Simulation summary

Formula  Symmetry  System  Method  Remark  Result  experiment
Mn$_{4}$Bi$_{3}$As  P$\bar{6}$m2  -  PBE  -  volume 21.5 Å³/atom  -
BiIn  P4/mmm  -  PBE  -  volume 30.3 Å³/atom  BiIn (P4/nmm): volume = 29.88 Å³/atom (diffraction)
BaSi2  Pnma  -  PBEsol  -  lattice constant a 8.873 Å; lattice constant b 6.652 Å; lattice constant c 11.40 Å; density 3.820 g/cm³; mean distance to the nearest neighbour 2.722 Å  a = 8.92, b = 6.75, c = 11.57 Å (diffraction, on the paper's own axes), density = 3.68 g/cm³ (orthorhombic BaSi2 type)
WPtSi  Cmcm  -  MACE-MPA-0 (machine-learned potential)  doubtful: it relaxed to a cell whose proportions differ from the given one's by over 8%  lowest optical phonon at the zone centre (negative if imaginary) 29.64 cm⁻¹  -
rock salt yttrium nitride  Fm$\bar{3}$m  -  PET-OMAD-S (machine-learned potential)  -  volume 14.3 Å³/atom  volume = 14.50 Å³/atom (diffraction)
Ti$_{4}$SiGe$_{3}$  Pmm2  -  PBE  doubtful  density of states within about 0.2 eV of the Fermi level 0.453 states/eV per atom  -
La$_{2}$Zn$_{17}$  R$\bar{3}$m  -  rev-vdW-DF2  -  density of states within about 0.4 eV of the Fermi level 0.260 states/eV per atom  -
NbWAs2P2  Cm  +1.5% uniaxial strain along [001]  PBEsol  -  density of states within about 0.2 eV of the Fermi level 0.425 states/eV per atom; energy relative to the unstrained cell 2.377 meV/atom; uniaxial stress, positive in tension 3.273 GPa  -
Ga2Al2SbAs3  Fmm2  at 3 GPa  HSE06@PBE  -  theoretical smallest direct gap 1.518 eV  -
Ir2PtNiSi4  Pm  +2.4% biaxial strain in the (100) plane  SevenNet-0 (machine-learned potential)  -  volume 14.4 Å³/atom  -
BaCaTi$_{2}$O$_{6}$  Amm2  -  WC  -  formation energy -3.33 eV/atom  -
Bi$_{2}$Te$_{3}$ (bismuth telluride)  -  freestanding sheet  PBE  -  mean distance to the nearest neighbour 2.998 Å; height between the outermost atoms 6.577 Å; lattice constant a 4.406 Å; lattice constant b 11.07 Å; mean distance from the Bi site to its first shell of neighbours 3.113 Å  -